DFT results

PBE run on zirconium(III) nitride (space group P63/mmc, no. 194) finished: volume = 12.1 Å³/atom [lab value: ZrN (Fm-3m): volume = 11.99 Å³/atom (diffraction)]
PBEsol run on B1 lead sulphide finished: formation energy = -0.55 eV/atom [lab value: formation enthalpy = -100 kJ/mol (298 K)]
AM05 run on Sr2HgMoO6 (space group Fm-3m), at 7.5 GPa finished: volume = 13.7 Å³/atom
LDA run on HfSi2O6 (space group C222, no. 21) finished: computed smallest direct gap = 5.004 eV
rVV10 run on Mo3CrS4Se4 (space group P3m1, no. 156), uniaxial strain ∥ [11-20]: -1.6% finished: lattice constant a = 3.255 Å, lattice constant c = 25.49 Å, density = 5.623 g/cm³, mean distance to the nearest neighbour = 2.457 Å, shortest distance from Mo to its first shell of neighbours = 2.427 Å, longest distance from Mo to its first shell of neighbours = 2.563 Å
PBEsol run on Ba2CuSe3 (space group P-6, no. 174) finished: volume = 38.0 Å³/atom
PBEsol run on Hf2Ti3VN6 (space group Cm, no. 8), uniaxial strain ∥ [001]: +1% finished: density of states within about 0.4 eV of the Fermi level = 0.405 states/eV per atom, energy relative to the unstrained cell = 1.278 meV/atom, uniaxial stress, positive in tension = 4.185 GPa
PBE run on Li6MgCl8 (space group Fm-3m) (remark: doubtful: it includes the strain energy of another functional's geometry) finished: formation energy = -1.84 eV/atom
PBE+D3(BJ) run on TiSn2S6 (space group P-3m1) finished: computed smallest direct gap = 0.573 eV
MEAM (force field) run on tetrataenite (NiFe) finished: lowest optical phonon at the zone centre (negative if imaginary) = 158.0 cm⁻¹
MACE-MPA-0 (machine-learned potential) run on TiTa2NbC4 (space group Cmmm, no. 65), -0.8% equibiaxial strain in (001) finished: energy relative to the unstrained cell = 3.004 meV/atom, mean in-plane stress, positive in tension = -5.561 GPa
LDA run on InGa3O6 (space group Cm), +2% biaxial strain in the (010) plane finished: hole mass (harmonic mean over directions) = 3.622 m_e
PBE run on Co2InSn (space group P21), at 4 GPa finished: volume = 15.5 Å³/atom
AM05 run on HfSnSe4 (space group Cm) (remark: doubtful: it includes the strain energy of another functional's geometry) finished: formation energy = -0.62 eV/atom
LAK run on Mg3ZnO4 (space group Pmmm, no. 47), uniaxially strained by -3% along [100], zero transverse strain finished: computed band gap = 4.24 eV
r2SCAN run on Ti3Al (space group P63/mmc), +3.6% shear strain between [0001] and [1-100] finished: lowest optical phonon at the zone centre (negative if imaginary) = 154.2 cm⁻¹
PBE run on rhombohedral BaTiO3 (space group R3m), +1% uniaxial strain along [0001] finished: energy relative to the unstrained cell = 0.657 meV/atom, uniaxial stress, positive in tension = 1.833 GPa
PBEsol run on Zr3HfO8 (space group P-4m2) finished: lattice constant a = 3.578 Å, lattice constant c = 10.33 Å, density = 7.285 g/cm³, mean distance to the nearest neighbour = 2.072 Å, shortest distance from Zr to its first shell of neighbours = 2.074 Å, longest distance from Zr to its first shell of neighbours = 2.075 Å
PBEsol+D3(BJ) run on KO4Cl (space group F-43m, no. 216) finished: lowest optical phonon at the zone centre (negative if imaginary) = -96.24 cm⁻¹
PBE0@PBE run on HfSnO4 (space group P-4m2) finished: computed smallest direct gap = 4.102 eV
PBEsol run on CePd2Si2 (space group I4/mmm, no. 139) finished: density of states at the Fermi level = 1.030 states/eV per atom, spin polarisation near the Fermi level = 15.40 %, largest spin moment on one atom = 0.268 μB [lab value: ordered moment = 0.62 μB (ThCr2Si2-type tetragonal, for Ce, neutron diffraction)]
PBE run on BaCaSn2O6 (space group Fm-3m, no. 225) (remark: doubtful) finished: hole mass (harmonic mean over directions) = 1.022 m_e
rVV10 run on H4FePtO4 (space group P2/m, no. 10) finished: density of states within about 0.2 eV of the Fermi level = 0.273 states/eV per atom, spin polarisation near the Fermi level = -19.41 %, largest spin moment on one atom = 3.366 μB
PBEsol run on Co3PdB2 (space group Fmm2, no. 42), uniaxially strained by +3% along [001], zero transverse strain finished: mean distance to the nearest neighbour = 2.164 Å, shortest distance from Co to its first shell of neighbours = 2.152 Å, longest distance from Co to its first shell of neighbours = 2.777 Å